First-principles data

compound & symmetry & system & measured & functional & remark & result \\
\hline
NiFe & R$\bar{3}$m & +0.5% strain applied along the [0001] axis & unstrained Fe0.5Ni0.5 (alloy, Fm-3m): ordered moment 2.6 μB (for Fe, neutron diffraction and magnetometry) & DFT-PBEsol & - & DOS near E$_{F}$ (about ±0.2 eV) 0.891 states/eV per atom; ⟨v$_{F}$⟩ 3.555 10⁵ m/s; spin polarization near E$_{F}$ -47.64 %; largest local magnetic moment (spin contribution) 2.435 μB; energy relative to the unstrained structure 0.243 meV per atom; stress along the uniaxial loading direction (positive for tension) 1.855 GPa \\
LiH$_{2}$OCl & Cmcm & lattice fixed to that of LiH$_{2}$OBr & - & DFT-PBEsol & doubtful & orientationally averaged effective hole mass (harmonic average) 1.832 m_e \\
PbTe & Fm$\bar{3}$m & 4 GPa & PbTe (Fm-3m) at ambient pressure: density 8.16 g/cm³ (given as specific gravity); PbTe (cubic, Fm-3m) at ambient pressure: a = 6.46 Å (298 K) & DFT-PBEsol & - & a 6.285 angstrom; ρ$_{calc}$ 8.959 g/cc; average nearest-neighbour interatomic distance 3.142 angstrom; average distance from the Pb site to its 6 nearest neighbors 3.142 angstrom \\
rock-salt AgCl & Fm-3m & -3% biaxial strain in the (111) plane, other dimensions held & unstrained AgCl (Fm-3m): band gap 3.2 eV (indirect) & GW (G₀W₀@PBE) & - & theoretical VBM–CBM gap 2.31 eV \\
Co$_{3}$Ni$_{2}$Si$_{10}$ & R$\bar{3}$m & - & - & DFT-r2SCAN & - & a 3.765 angstrom; c-axis lattice parameter 46.32 angstrom; ρ$_{calc}$ 5.038 g/cc; average nearest-neighbour interatomic distance 2.279 angstrom; shortest Co–X distance (X in the first shell) 2.240 angstrom; longest Co bond length in the first coordination shell 2.327 angstrom \\
B2 RbCl & - & (110) biaxial strain, ε = -1.2% & - & RPBE & - & energy relative to the unstrained structure 0.619 meV per atom; average in-plane stress (tensile positive) -0.256 GPa \\
Ga2AsBi & P3m1 & -2% uniaxial strain along [1-100] & - & DFT-PBE & - & energy relative to the unstrained structure 2.292 meV per atom; stress along the uniaxial loading direction (positive for tension) -1.352 GPa \\
Cd$_{5}$S$_{2}$Se$_{2}$Te & I$\bar{4}$m2 & 0.5 GPa & - & DFT-PBEsol & - & V/N 27.7 Å³ per atom \\
CrTa & Cmmm & - & - & DFT-r2SCAN & - & lowest optical phonon frequency at Γ (imaginary shown as negative) 212.0 cm-1 \\
SnSi$_{6}$Ge$_{7}$ & R3 & (0001) biaxial strain, ε = +0.8% & - & GFN1-xTB (tight binding) & doubtful: the result may have an error that comes from the set-up or the analysis & orientationally averaged effective hole mass (harmonic average) 0.209 m_e \\
BiSb$_{3}$Se$_{4}$Te$_{2}$ & Pm & - & - & r2SCAN+D3(BJ) & - & V/N 29.4 Å³ per atom \\
Ge$_{4}$SSe$_{3}$ & Pm & - & - & rev-vdW-DF2 & - & theoretical minimum direct band gap 0.972 eV \\
HfTiN$_{2}$ & P$\bar{6}$m2 & - & - & DFT (LDA) & - & formation enthalpy -2.04 eV/atom \\
Cu$_{3}$PSe$_{4}$ & Pmn2$_{1}$ & (100) biaxial strain, ε = -0.5% & - & DFT-r2SCAN & - & energy relative to the unstrained structure 0.552 meV per atom; average in-plane stress (tensile positive) -0.678 GPa \\
InCu$_{7}$O$_{4}$ & C2/m & - & - & DFT-PBE & - & theoretical VBM–CBM gap 0.52 eV \\
TaW$_{6}$ & I4/mmm & (001) biaxial strain, ε = -0.75% & - & DFT-r2SCAN & - & theoretical VBM–CBM gap 0.00 eV \\
CdZnBr$_{4}$ & - & ultrathin sheet & - & DFT (LDA) & - & mean in-plane stiffness (2D Young's modulus) 34.22 N/m \\
Cs$_{2}$Pb$_{2}$Cl$_{3}$Br$_{3}$ & P$\bar{4}$m2 & 1 GPa & CsPbBr1.5Cl1.5 (alloy, Pnma) at ambient pressure: band gap 2.6 eV (diffuse reflectance) & DFT-PBEsol & - & theoretical minimum direct band gap 1.441 eV \\
fluorite-type NiSi$_{2}$ & - & -2% strain applied along the [110] axis & - & DFT-PBEsol & without LO-TO splitting & highest phonon wavenumber at q = 0 (without LO–TO splitting) 349 cm-1 \\
LuGa$_{2}$AlS$_{6}$ & R3 & (0001)-plane biaxial strain: +4.5%, cell clamped out of plane & - & DFT-PBEsol & - & orientationally averaged effective hole mass (harmonic average) 0.567 m_e; energy relative to the unstrained structure 46.22 meV per atom; average in-plane stress (tensile positive) 7.854 GPa \\
LiTa$_{2}$O$_{5}$ & Pnma & - & - & DFT-PBEsol & - & formation enthalpy -2.59 eV/atom \\
2H-WSe$_{2}$ & - & - & volume 20.15 Å³/atom (diffraction) & LDA+SOC & - & V/N 19.5 Å³ per atom \\
Ti$_{2}$PtS$_{2}$Se$_{4}$ & P3m1 & - & - & rev-vdW-DF2 & - & V/N 20.6 Å³ per atom \\
BiNbC$_{2}$ & P6$_{3}$mc & - & - & rev-vdW-DF2 & - & V/N 19.4 Å³ per atom \\